Simulation summary

crystal & space group & functional & mean atomic volume [Å3/atom] & observed \\
\hline
N₄PbSi₂ & Cc & GFN1-xTB (tight binding) & 12.4 & - \\
ZrGe2SiO8 & Pm & MACE-MPA-0+D3(BJ) (machine-learned potential) & 10.0 & - \\
alpha-quartz O₂Si & P3₁21 & GGA-PBEsol & 12.8 & volume = 12.62 Å³/atom (diffraction) \\
Pt & - & r²SCAN & 15.3 & volume = 15.09 Å³/atom (diffraction) \\
ordered Ge₀.₅Si₀.₅O₂ & C2 & GGA-PBE & 16.1 & - \\
ordered Hf₀.₅Ti₀.₅Si₂ & Amm2 & PET-MAD-S 1.6 (machine-learned potential) & 15.1 & - \\
Ga2C3N6 & R-3c & PET-MAD-S 1.6 (machine-learned potential) & 11.2 & - \\
ordered WS₁.₅Se₀.₅ & Cm & PBE+D3(BJ) & 18.0 & - \\